BeMnS2 (space group I-42d, No. 122) (under 4.5 GPa pressure) was studied in HSE06, where its m_e* equals 0.82 mₑ. Within PBEsol, layered LiNbO2 (-3.6% axial strain along [11-20] at fixed cross-section) is found to have a m_h* (harmonic average over directions) of 0.700 mₑ, a total energy per atom referenced to zero strain of 19.07 meV atom⁻¹ and an applied uniaxial stress (σ > 0 for tension) of -18.09 GPa. Within HSE06+D3, C6H8N10O10 (space group P-1, No. 2) (biaxial ε_∥ = -0.5%, (001) plane) is found to have a calculated minimum vertical band gap of 3.593 eV, a total energy per atom referenced to zero strain of 0.030 meV atom⁻¹ and a half-trace of the in-plane stress tensor (compression negative) of -0.114 GPa. CuCdHgGaTe4 (space group I-4, No. 82) was studied in WC (remark: doubtful: it includes the strain energy of another functional's geometry), where its formation enthalpy equals -0.24 eV per atom. NbSnPtS6 (space group R3) was studied in r2SCAN+rVV10, where its length of lattice vector a equals 6.253 Å, its c-axis length equals 17.13 Å, its mass density equals 5.145 g/cc and its average nearest-neighbor distance equals 2.418 Å. YCr2AlO6 (space group R3, No. 146) (ordered, space group R3, 62% unlike pairs) was studied in HSEsol (remark: not the ground state), where its magnetic moment per atom equals 0.60 μ_B/atom. CaIrO3-type MnGeO3 was studied in HSE06 (remark: not the ground state), where its calculated VBM–CBM gap equals 2.58 eV. Within PBEsol, SrIn (space group R-3m, No. 166) (initial space group R-3m) is found to have a calculated VBM–CBM gap of 0.00 eV. Within PBEsol, ordered Sc3As2Se0.5S0.5 (space group C2, No. 5) is found to have an atomic volume of 19.4 Å³ per atom. Pb3GeO8 (space group P2, No. 3) (biaxial ε_∥ = -1.5%, (001) plane) was studied in HSE06, where its calculated VBM–CBM gap equals 0.63 eV. CrGaBr2F (space group P4/mmm, No. 123) (ferromagnetic (001) planes stacked antiferromagnetically) was studied in TASK, where its magnetic moment per atom equals 0.00 μ_B/atom. MnFe14Al (space group Cmmm, No. 65) was studied in r2SCAN, where its magnetic moment per atom equals 2.27 μ_B/atom. CaGe4O9 (space group C2, No. 5) (+1% biaxial strain in (010), no Poisson relaxation) was studied in r2SCAN (remark: doubtful), where its m_h* (harmonic average over directions) equals 5.566 mₑ. TlMgSbBr6 (space group P-31c, No. 163) was studied in PBEsol, where its K_0 equals 17 GPa. TiZnSn (space group P63/mmc, No. 194) (with the lattice vectors of TiZnAl) was studied in MACE-MPA-0 (machine-learned potential), where its K_0 equals 190 GPa. Within SevenNet-l3i5+D3(BJ) (machine-learned potential), C16H22Br6F2N2Si (space group P-1, No. 2) is found to have a minimum optical phonon frequency ω_min at the Γ point (imaginary modes negative) of 17.91 1/cm. InS (space group P63/mmc, No. 194) (under 4 GPa pressure) was studied in TASK, where its m_h* (harmonic average over directions) equals 0.383 mₑ. HfZrMoSe6 (space group P312, No. 149) was studied in r2SCAN+rVV10, where its magnetic moment per atom equals 0.23 μ_B/atom. Within r2SCAN+D3(BJ), LiH4PCO3 (space group P21/c, No. 14) (+1.2% [010] uniaxial strain) (remark: doubtful: the cell may not be fully relaxed) is found to have a m_e* of 0.61 mₑ. Within PET-MAD-S 1.6 (machine-learned potential), ordered InAs0.2Sb0.8 (space group R3m, No. 160) is found to have a K_0 of 46 GPa. ordered Mo0.5W2.5Ir2Ni (space group Cm, No. 8) (biaxial ε_∥ = -2.4%, (001) plane) was studied in r2SCAN, where its length of lattice vector a equals 26.07 Å, its length of lattice vector b equals 2.688 Å, its c-axis length equals 4.904 Å, its mass density equals 18.66 g/cc, its average nearest-neighbor distance equals 2.617 Å and its minimum distance from Ni to its nearest neighbors equals 2.530 Å. Within MACE-MPA-0 (machine-learned potential), InBi2Se4 (space group Pbam, No. 55) (remark: doubtful: it relaxed to a cell whose proportions differ from the given one's by over 8%) is found to have a formation enthalpy of -0.37 eV per atom. Cu2HgSnS4 (space group I-4, No. 82) was studied in HSE12s, where its calculated minimum vertical band gap equals 0.867 eV. Experimentally, Cu2HgSnS4 (I-42m) has a band gap of 0.9 eV (powder, diffuse reflectance). Within AM05, ordered BaMg0.25Zn0.75Ge (space group Imm2, No. 44) is found to have a formation enthalpy of -0.47 eV per atom. Co6Fe3Al2In (space group Immm, No. 71) was studied in PBEsol, where its distance from In to its farthest first-shell neighbor equals 2.874 Å. C4S6 (space group P21/c, No. 14) (under 1.5 GPa pressure) was studied in r2SCAN+D4, where its atomic volume equals 17.2 Å³ per atom. Within SOGGA11, Cu2Al (space group I4/mmm, No. 139) is found to have a density of electronic states g(E) within roughly 0.2 eV on either side of the Fermi level of 0.242 states/eV per atom, a Fermi-surface average of v_F of 10.39 10⁵ m/s, a Voigt–Reuss–Hill shear modulus of 30.42 GPa, a Hill Young's modulus E_H of 84.44 GPa, a c11 of 131.4 GPa and a c12 of 129.8 GPa. TaTi3SiC2 (space group Cmcm, No. 63) was studied in LDA (remark: doubtful: it includes the strain energy of another functional's geometry), where its formation enthalpy equals -0.83 eV per atom. AlIn2Sb3 (space group Imm2, No. 44) (-2% [100] uniaxial strain) was studied in r2SCAN, where its atomic volume equals 26.3 Å³ per atom. Within r2SCAN, Hf6CoGa2 (space group P-62m) is found to have a length of lattice vector a of 7.709 Å, a c-axis length of 3.317 Å, a mass density of 12.35 g/cc, an average nearest-neighbor distance of 2.725 Å, a minimum distance from Co to its nearest neighbors of 2.533 Å and a distance from Co to its farthest first-shell neighbor of 2.533 Å. PtAgRu6 (space group P4/mmm) was studied in rev-vdW-DF2 (remark: doubtful: it includes the strain energy of another functional's geometry), where its formation enthalpy equals 0.34 eV per atom. Within PBEsol, Li4CrFe3O8 (space group P2/m, No. 10) (-2.4% biaxial strain in (001), no Poisson relaxation) (remark: doubtful) is found to have a total energy per atom referenced to zero strain of 13.78 meV atom⁻¹ and a half-trace of the in-plane stress tensor (compression negative) of -11.07 GPa.